1. rock-salt CaTe (Fm-3m): vdW-DF3-opt2 volume 32 Å³ per atom [lab value: volume = 31.93 Å³/atom (diffraction)]
2. triclinic RbScZnBr3Cl3 (P1, No. 1): SevenNet-l3i5+D3(BJ) (machine-learned potential) volume 31 Å³ per atom
3. rock-salt aluminium nitride, -3.6% biaxial strain in the (001) plane: MEAM (force field) volume 8 Å³ per atom [lab value: unstrained AlN (P63mc): volume = 10.43 Å³/atom (diffraction)]
4. rhombohedral CoWF6 (R-3, No. 148): HSE06 volume 14 Å³ per atom
5. orthorhombic Hg3ZnS2Se2 (Cmm2, No. 35): PBEsol volume 25 Å³ per atom
6. Ta2HfSi6 (C222): LDA volume 15 Å³ per atom
7. rhombohedral magnesium metasilicate (MgSiO3) (R32, No. 155), at 8 GPa: SCAN volume 8 Å³ per atom [lab value: MgSiO3 (Pbca) at ambient pressure: volume = 10.40 Å³/atom (diffraction)]
8. trigonal CsSiO6I (P312, No. 149): r2SCAN volume 16 Å³ per atom
9. In6PAs3Sb2 (P-4m2): PBEsol volume 30 Å³ per atom
10. tetragonal Sc2VPO8 (I-4m2, No. 119): PBEsol volume 11 Å³ per atom
11. AgAlO2 (I-42d): r2SCAN volume 13 Å³ per atom [lab value: AgAlO2 (P63/mmc): volume = 11.09 Å³/atom (diffraction)]
12. trigonal B3P2Sb (P3m1, No. 156), -0.5% biaxial strain in the (0001) plane: r2SCAN volume 14 Å³ per atom
13. RbScGeCl6 (P312), -1.5% biaxial strain in the (10-10) plane: PBEsol volume 30 Å³ per atom
14. cubic Ga4AsBi3 (P-43m, No. 215): HSE06 volume 30 Å³ per atom
15. trigonal Ta2ZrCN2 (P3m1, No. 156): PBEsol volume 11 Å³ per atom
16. cubic In4Bi3Sb (P-43m, No. 215): LDA volume 36 Å³ per atom
17. tetragonal Mg2ScPt3 (P4/mmm, No. 123): r2SCAN volume 16 Å³ per atom
18. orthorhombic Ga2AlBP4 (Amm2, No. 38), -4.5% uniaxial strain along [010]: PBEsol volume 17 Å³ per atom
19. orthorhombic Ru2Cu2Zn3Cd (Fmmm, No. 69), +2% biaxial strain in the (001) plane: vdW-DF3-opt1 volume 14 Å³ per atom
20. rhombohedral La2Cu (R-3m, No. 166): r2SCAN volume 29 Å³ per atom
21. monoclinic LuHf3Pd4 (Cm, No. 8): MACE-MPA-0 (machine-learned potential) volume 19 Å³ per atom
22. trigonal Ga4Te3Se (P3m1, No. 156): HSE06+D3 volume 29 Å³ per atom
23. orthorhombic BAl3N3P (Amm2, No. 38): HISS volume 11 Å³ per atom
24. rhombohedral La2MnNiO6 (R-3, No. 148): rVV10 volume 12 Å³ per atom
25. monoclinic YZrSb2 (C2/m, No. 12): HSE12 volume 27 Å³ per atom
26. tetragonal Pb5C4Ge (I-4m2, No. 119), +1% biaxial strain in the (001) plane: r2SCAN volume 21 Å³ per atom
27. tetragonal Cs2SnI3Br (I4mm, No. 107): r2SCAN volume 52 Å³ per atom
28. rhombohedral Sb3AlPAs3 (R3m, No. 160): PET-OMAD-S (machine-learned potential) (remark: doubtful: it relaxed to a cell whose proportions differ from the given one's by over 8%) volume 31 Å³ per atom
29. tetragonal MgBeGe2P4 (I-4, No. 82), -1.2% biaxial strain in the (001) plane: r2SCAN volume 19 Å³ per atom
30. monoclinic Rb2TlGaSe6 (Cm, No. 8): LDA volume 29 Å³ per atom
31. orthorhombic Mg3MoP4 (Pmn21, No. 31), +0.5% uniaxial strain along [100]: PBEsol volume 23 Å³ per atom
32. hexagonal NdHI2 (P63/mmc, No. 194): MACE-MPA-0+D3(BJ) (machine-learned potential) volume 28 Å³ per atom